{"formula": "CoNiAl2", "sg": "I4/mmm", "case": "(100) surface, 6.1 Å film", "xc": "PET-OMat-S (machine-learned potential)", "surface formation energy [J/m2]": 1.76}
{"formula": "quartz (SiO₂)", "sg": "P3₂21", "case": "(0001) face, film thickness 5.5 Å", "xc": "TPSS", "IP [eV]": 8.30, "experiment": "SiO2 (amorphous): ionisation energy = 9.4 eV"}
{"formula": "NbSTe", "sg": "R3m", "case": "sheet, 2 layers", "xc": "PBE+D3(BJ)", "remark": "doubtful", "work function φ [eV]": 4.93}
{"formula": "ordered Ta₀.₅Nb₀.₅", "sg": "Pm3̄m", "xc": "GGA-PBE", "theoretical bandgap [eV]": 0.00}
{"formula": "4Hb-TaSe₂", "sg": "P6₃/mmc", "case": "2D slab, number of layers: 2", "xc": "DFT-LDA", "remark": "doubtful", "work function φ [eV]": 5.68}
{"formula": "VO₂(R)", "case": "(001) face, film thickness 7.1 Å", "xc": "GGA-PBE", "density of states within about 0.2 eV of the Fermi energy [states/eV per atom]": 0.436, "near-EF spin polarization [%]": 98.51, "largest on-site spin moment [μ_B]": 0.752}
{"formula": "CaPtGa", "sg": "Pnma", "xc": "GGA-PBEsol", "density of states within about 0.4 eV of the Fermi energy [states/eV per atom]": 0.530}
{"formula": "GeSb₂Se₄", "sg": "R3m", "case": "2D slab, 1L", "xc": "r2SCAN+rVV10", "cleavage energy Ecl [J/m2]": 0.34}
{"formula": "ZrSiC₂", "sg": "P3m1", "case": "P-on-C substitution (site 6 of 6), 1 out of 18", "xc": "RPBE", "remark": "doubtful: the moment doesn't fit the electron count, so bands are partly filled on this k-mesh", "theoretical largest spacing between adjacent energy levels near the Fermi level [eV]": 0.462, "theoretical occupied-unoccupied gap [eV]": 0.000}
{"formula": "Bi₂SSeTe", "sg": "R3m", "case": "2D slab, number of layers: 2", "xc": "r2SCAN+D3(BJ)+SOC", "remark": "doubtful", "EA [eV]": 5.43}
{"formula": "Si3GeSn2", "sg": "Imm2", "case": "P substituting for Si (next to 4 Sn), 1 in 15", "xc": "GGA-PBEsol", "a-axis lattice constant [Å]": 4.113, "unit-cell parameter b [Å]": 4.155, "lattice constant c [Å]": 17.46, "⟨d⟩ from the doped site to its 4 NNs [Å]": 2.585, "volumetric strain based on volume per atom [%]": 0.052}
{"formula": "Co₆Pd", "sg": "C2/m", "case": "(100) face, film thickness 7.8 Å", "xc": "GGA-PBEsol", "work function φ [eV]": 4.50}
{"formula": "Sn₂GeSeTe₂", "sg": "P3m1", "case": "(112̄0) face, film thickness 4.3 Å", "xc": "HSE06@PBE", "theoretical Eg (direct) [eV]": 1.328}
{"formula": "NiCu₂Au", "sg": "P2/m", "case": "Li-on-Au substitution, dopant: Li, 12.5%", "xc": "DFT-LDA", "density of states within about 0.4 eV of the Fermi energy [states/eV per atom]": 0.586}
{"formula": "Ge2SiC", "sg": "P3m1", "case": "(11-20) surface, 8.7 Å film", "xc": "PET-MAD-S 1.6 (machine-learned potential)", "surface formation energy [J/m2]": 0.58}
{"formula": "tetradymite (Bi2Te2S)", "sg": "R-3m", "case": "sheet, 1 layer", "xc": "PBE+D3(BJ)", "theoretical Eg (direct) [eV]": 1.231, "experiment": "bulk Bi2Te2S (R-3m): band gap = 0.22 eV (polycrystal, from the Seebeck coefficient against temperature)"}